Computed values

NpSbTe in P4/nmm
functional: LDA
computed band gap: 0.00 eV

As2SSe2 in C2/m, no. 12, 0.5 GPa
functional: MN12-SX
computed band gap: 1.30 eV
measured: As2SSe2 (amorphous) at ambient pressure: optical gap = 1.62 eV (298 K, photon energy where absorption coefficient is about 8 cm-1, optical transmission)

NaAg3C4N4S4 in P1, no. 1
functional: sX-LDA
computed band gap: 3.70 eV

Ba3WO6 (tribarium tungstate) in Fm-3m, no. 225
functional: DD-r2SCANH
computed band gap: 4.88 eV

InGaCl6 in C2
functional: HSE06+D3
computed band gap: 5.17 eV

Pd7Al in P-1
functional: HSE06
computed band gap: 0.00 eV

Zn4S2SeTe in Pm, -0.8% biaxial strain in the (001) plane
functional: GW (G0W0@r2SCAN)
computed band gap: 1.89 eV

Ca2HgO2I2 in C2/m, no. 12
functional: MS2
computed band gap: 2.58 eV

intermetallic Co4PtCu4 in I4/mmm, no. 139
functional: PBEsol+DMFT
computed band gap: 0.00 eV

ScTa3O9 (scandium tantalum oxide) in Pnma, no. 62
functional: HSE06
computed band gap: 4.22 eV

CdIn2HfO6 (cadmium indium hafnium oxide) in P-6m2, no. 187
functional: r2SCAN+rVV10
computed band gap: 0.00 eV

CsRbO2 in C2, C2 order with 62% unlike pairs
functional: DD-r2SCANH
computed band gap: 4.82 eV

C7H7NO2Te4 in P21/c, no. 14
functional: r2SCAN+rVV10
computed band gap: 0.62 eV

hexagonal cadmium telluride, -1.6% equibiaxial strain in (10-10)
functional: B3LYP
computed band gap: 1.69 eV
measured: CdTe (P63mc): band gap = 1.47 eV (film, UV-Vis absorption)

Zn2Hg2STe3 in P3m1, no. 156
functional: HSE06
computed band gap: 0.31 eV

intermetallic BaAu2AlSn in P4/nmm, no. 129
functional: HSE06
computed band gap: 0.00 eV

chalcopyrite AgGaS2 in I-42d, +2.4% biaxial strain in the (100) plane
functional: PBEsol
computed band gap: 0.89 eV
measured: unstrained AgGaS2 (chalcopyrite, I-42d): band gap = 2.55 eV

α-KrF2 in I4/mmm, at 1.5 GPa
functional: HSE06+D3
computed band gap: 5.27 eV

HfZr2CoNi2Al3 in Amm2, +2% biaxial strain in the (001) plane, other dimensions held
functional: HSE06
computed band gap: 0.00 eV

Hf3AuN (hafnium gold nitride) in Pm-3m, no. 221, +2% equibiaxial strain in (110)
functional: HSE06
computed band gap: 0.00 eV

intermetallic PtCo3Ga4 in R3, no. 146
functional: PBEsol+SOC
computed band gap: 0.00 eV

GaAs5Se6Te3 in P3m1, no. 156
functional: evGW0@r2SCAN
computed band gap: 0.42 eV

LaGaOSe2 in P4/nmm, no. 129
functional: HSE06
computed band gap: 1.80 eV

Mn2Hf2CSi2 in I4/mmm, spins ferromagnetic
functional: PBEsol
computed band gap: 0.00 eV